hexagonal MnPtGa in P63/mmc; r2SCAN+rVV10; DOS near E_F (about ±0.2 eV): 0.307 states/eV per atom; spin polarization around the Fermi energy: -1.52 %; largest local spin magnetic moment μ_spin: 4.092 μB
ordered Cd0.6Zn0.4S0.6Se0.4 in R3m, rhombohedral; HLE17; directional harmonic mean hole mass ⟨1/m_h*⟩⁻¹: 0.446 m0
VCoSi in F-43m, cubic; AM05; E_form: -0.6 eV per atom
Cd6SeTe5 in P-4m2; WC; conduction-band effective mass: 0.05 m0
MgScInGa in Pmmm, orthorhombic; OFR2; DOS near E_F (about ±0.2 eV): 0.309 states/eV per atom; Fermi velocity averaged over the Fermi surface: 7.632 10⁵ m/s
MnFeInGa in Pmmm, orthorhombic, (010) plane strained biaxially by -1%; DFT-PBEsol; theoretical band gap: 0.0 eV
fcc copper, uniaxially strained by +1% along [110]; DFT-r2SCAN; cell volume per atom: 11 A^3/atom [observed: unstrained Cu (Fm-3m): volume = 11.49 Å³/atom (180 K, diffraction)]
LaRhAsF in P4/nmm, tetragonal; vdW-DF3-opt2; theoretical band gap: 0.0 eV
Sc3ZrCu2 in P4/mmm, tetragonal, (001) plane strained biaxially by -2.4%; DFT-r2SCAN; out-of-plane strain ε_⊥ for the (001) orientation: 2.306 %
cubic rhenium(VI) oxide, uniaxially strained by +1% along [111]; PBEsol+SOC; theoretical band gap: 0.0 eV [observed: unstrained ReO3 (Pm-3m): band gap = 0 eV (a metal, no gap)]
MoRuCu in I4mm, tetragonal; PET-MAD-S 1.6 (machine-learned potential) (remark: doubtful: the cell is unstable against strain in DFT); second-order elastic constant C11: 192.6 GPa; second-order elastic constant C12: 266.9 GPa; second-order elastic constant C13: 175.7 GPa; second-order elastic constant C33: 379.1 GPa; second-order elastic constant C44: 98.71 GPa
CoIr7 in Fm-3m; DFT (LDA) (remark: doubtful); E_form: 0.0 eV per atom
AgCs2GaF6 in P-3m1, trigonal, using the AgTl2GaF6 cell parameters; DFT-r2SCAN; ⟨d_NN⟩: 2.170 angstrom; mean distance d_avg of the 9 nearest atoms from the Cs site: 3.057 angstrom
Sr2Cu2HfSe5 in C2/m; DFT-PBEsol; G_VRH: 27.33 GPa; Young's modulus E in the Hill approximation: 70.04 GPa; Poisson's ratio (Voigt–Reuss–Hill average): 0.281; longitudinal wave speed c_L in a polycrystal: 3.720 km s⁻¹; speed of sound (shear waves, polycrystal): 2.051 km s⁻¹; elastic Debye temperature θ_D: 241.5 K
ordered CsCaSb0.25P0.25As0.5 in I4mm, tetragonal; DFT-PBEsol; cell volume per atom: 37 A^3/atom
ordered Ga0.75Al0.25As0.5Sb0.5 in R3m, rhombohedral, uniaxially strained by -1% along [1-100]; DFT-r2SCAN (remark: without LO-TO splitting); highest-frequency Γ mode without LO–TO splitting: 364 cm⁻¹
IrRhZnAl in F-43m, cubic, (110) plane strained biaxially by -0.8%; SevenNet-l3i5 (machine-learned potential); cell volume per atom: 14 A^3/atom
CaZn5Te6 in P3m1; MACE-MPA-0 (machine-learned potential); cell volume per atom: 32 A^3/atom
CsNaLiTaS4 in I-4; DFT-r2SCAN; E_form: -1.4 eV per atom
AgCuAsO4 in I-4, +1.5% shear strain between [100] and [001]; DFT-r2SCAN; net magnetic moment μ: 0.1 μ_B/atom
Ba4Sn3GeO12 in P1; DFT-r2SCAN; cell volume per atom: 18 A^3/atom
B11 TiAu in P4/nmm, tetragonal, under uniaxial strain of +2.4% in the [001] direction, other dimensions fixed; HISS; DOS near E_F (about ±0.2 eV): 0.351 states/eV per atom; Fermi velocity averaged over the Fermi surface: 6.394 10⁵ m/s
SrCdZn2Sn in Imm2, orthorhombic; DFT-PBEsol; longitudinal wave speed c_L in a polycrystal: 3.546 km s⁻¹; speed of sound (shear waves, polycrystal): 1.885 km s⁻¹; elastic Debye temperature θ_D: 220.8 K
RbBrF6 in R-3m; DFT-HSE06; theoretical band gap: 5.4 eV